Calculated properties

Pd3SnO8 (space group P21/m, No. 11) was studied in r2SCAN meta-GGA, where its formation energy from the elements equals -0.77 eV atom⁻¹. Within r2SCAN meta-GGA, the (10-10) facet of Sr2AlRhO6 (space group P63/mmc, No. 194) is found to have a surface energy of 1.02 J m⁻². Within r2SCAN+rVV10, MgHgSn2As4 (space group I-4, No. 82) is found to have a formation energy from the elements of -0.22 eV atom⁻¹. Within HSE06 hybrid DFT, Bi2Ge3Se6 (space group P21, No. 4) is found to have a theoretical E_gap of 0.00 eV. Within linear response in r2SCAN, Mg2Ti6Zn (space group I4/mmm, No. 139) (spin-orbit: if heavy) is found to have an electron-phonon mass enhancement parameter λ at the r2SCAN level, after any spin-orbit coupling correction of 0.61. Within r2SCAN meta-GGA, Ti2GaO (space group P63/mmc, No. 194) (remark: the magnetic order is undecided) is found to have a net magnetization of 0.00 μB/atom. Y5Bi2O6F9 (space group C2, No. 5) was studied in r2SCAN meta-GGA, where its volume per atom equals 13.5 Å3/atom. Within r2SCAN meta-GGA, β-PbF2 is found to have an electron DOS mass of 2.40 mₑ, a valence-band DOS effective mass of 20.54 mₑ, a minimum interband spacing to the next-higher band over near-edge electron states of 3.20 eV, a m*_e along the lightest axis of 0.75 mₑ, a heaviest principal electron mass of 0.75 mₑ and an absolute CBM offset between spin channels of 0.00 eV. Ti4NbN4 (space group Cm, No. 8) was studied in r2SCAN meta-GGA, where its bulk elastic modulus equals 251 GPa. V2Mo3O14 (space group C2, No. 5) was studied in r2SCAN+rVV10, where its calculated density equals 3.83 g cm⁻³, its energy relative to competing phases equals 85 meV per atom and its cohesive energy E_c equals 5.73 eV atom⁻¹. RaTe (space group Fm-3m, No. 225) was studied in HSE06 hybrid DFT, where its theoretical smallest direct band-gap energy E_g,dir equals 2.80 eV. Within r2SCAN meta-GGA, the (116) facet of ScCuAl4 (space group P4/mmm, No. 123) is found to have a workfunction of 4.34 eV. Ru3RhSb9Te3 (space group R3, No. 146) (temperature: 300, grain: 50) was studied in Boltzmann equation in r2SCAN, where its κ_l,avg (300 K, phonon BTE, r2SCAN) equals 11.87 W m⁻¹ K⁻¹, its lowest directional κ_L at 300 K (r2SCAN, phonon BTE) equals 11.67 W m⁻¹ K⁻¹, its max-to-min anisotropy ratio of the phonon thermal conductivity at 300 K from r²SCAN BTE calculations equals 1.05, its mean relative phonon linewidth at 300 K (BTE, r2SCAN) equals 0.27 %, its wave-like tunneling fraction of the lattice thermal conductivity at 300 K from the Boltzmann transport equation with r2SCAN equals 0.86 % and its mean phonon thermal conductivity κ_ph at 300 K and 50 nm grain size calculated with the r2SCAN functional equals 3.5 W m⁻¹ K⁻¹. Within PBEsol, with the gap widened to HSE06's, BeP2 (space group P21/c, No. 14) (carriers: electrons) is found to have an electronic part of the relative permittivity after widening the bandgap to that of HSE06 of 8.3 and a static relative permittivity ε_r with the bandgap opened to match HSE06 of 8.5. Cu2Ta4O11 (space group C2221) was studied in r2SCAN+U, where its shear elastic modulus equals 40 GPa and its Young's modulus (Y) equals 111 GPa. Within r2SCAN+D4, HgS (space group Pnma) is found to have a net magnetization of 0.00 μB/atom. Tl2In (space group I4/mmm, No. 139) was studied in optB86b-vdW, where its calculated density equals 9.98 g cm⁻³, its energy relative to competing phases equals 15 meV per atom and its N(E_F) equals 0.48 per eV per atom. Within DFT (PBEsol), RaThHg2Tl2 (space group P-6m2, No. 187) is found to have a calculated density of 11.54 g cm⁻³ and a N(E_F) of 0.55 per eV per atom. AlSiB3N3Te (space group P-3) was studied in r2SCAN meta-GGA, where its calculated density equals 2.82 g cm⁻³, its energy relative to competing phases equals 57 meV per atom and its cohesive energy E_c equals 5.82 eV atom⁻¹. Within G₀W₀@PBEsol, Fe4CoCu (space group P3m1) is found to have an excited-electron lifetime at 2 eV from one-shot GW on top of PBEsol of 3.3 fs, a hot-electron inelastic scattering length at 2 eV by G0W0 starting from PBEsol of 0.9 nm, a hot-electron inelastic scattering length at 5 eV by G0W0 starting from PBEsol of 1.1 nm, a PBEsol+G0W0 quasiparticle lifetime of holes 2 eV below the Fermi level of 3.8 fs, a hole λ_inel (2 eV, G₀W₀ on PBEsol) of 0.5 nm and a majority/minority spin ratio of the hot-electron mean free path at 2 eV from one-shot GW on top of PBEsol of 32.1. FePS3 (space group C2/m, No. 12) was studied in Boltzmann equation in r2SCAN+rVV10 (remark: without scattering by spins), where its max-to-min anisotropy ratio of the phonon thermal conductivity at 300 K from r²SCAN BTE calculations equals 2.24, its lowest directional κ_L at 300 K (r2SCAN, phonon BTE) equals 1.32 W m⁻¹ K⁻¹ and its average lattice thermal conductivity at 300 K (r2SCAN+rVV10) equals 2.4 W m⁻¹ K⁻¹. When it is measured, the thermal conductivity is 2.7 W/(m K) (single crystal, in the basal plane, 300 K, time-resolved magneto-optical Kerr effect). Within r2SCAN+D4, TiNbTe3 (space group Cm, No. 8) is found to have a shear elastic modulus of 19 GPa and a Young's modulus (Y) of 50 GPa. Within r2SCAN meta-GGA, GaAlN2 (space group P3m1) is found to have a net magnetization of 0.00 μB/atom. In3O (space group P-3m1) was studied in r2SCAN meta-GGA, where its formation energy from the elements equals -0.74 eV atom⁻¹.